Computed values

orthorhombic ZrHfBa2F12 (C222) | HSE06 hybrid DFT | energy of formation: -4.06 eV per atom
Mg4Pt2Ag (R-3m) | HSE06 hybrid DFT (remark: doubtful: it includes the strain energy of another functional's geometry) | energy of formation: -0.67 eV per atom
monoclinic zirconium(IV) telluride (ZrTe2) (C2/m) | PET-OMAD-S (machine-learned potential) | energy of formation: -0.89 eV per atom [measured: ZrTe2 (P-3m1): formation enthalpy = -294.1 kJ/mol (powder, 298.15 K, fluorine combustion calorimetry)]
tetragonal Cu2PtMn (I4/mmm) | DFT (PBEsol) | energy of formation: -0.13 eV per atom
monoclinic Ga4InAlTe3S3 (Cm) | PBEsol+D3 (remark: doubtful: it includes the strain energy of another functional's geometry) | energy of formation: -0.50 eV per atom
monoclinic Nb2PtTe6 (C2/m) | r2SCAN meta-GGA (remark: doubtful: it includes the strain energy of another functional's geometry) | energy of formation: -0.47 eV per atom
Ta2Nb2Mn (I4/mmm) | TM (remark: doubtful: it includes the strain energy of another functional's geometry) | energy of formation: -0.08 eV per atom
rhombohedral BiSr2I (R-3m) | DFT (PBEsol) | energy of formation: -1.33 eV per atom
monoclinic Ti2HfSi3 (C2) | RPA@r2SCAN | energy of formation: -0.69 eV per atom
TiMoN (P4/nmm) | MS1 (remark: doubtful: it includes the strain energy of another functional's geometry) | energy of formation: -1.07 eV per atom
hexagonal GaAu2Mg (P63/mmc) | DFT (PBEsol) | energy of formation: -0.45 eV per atom
orthorhombic V3TiN2 (Imma) | DFT (PBEsol) | energy of formation: -1.16 eV per atom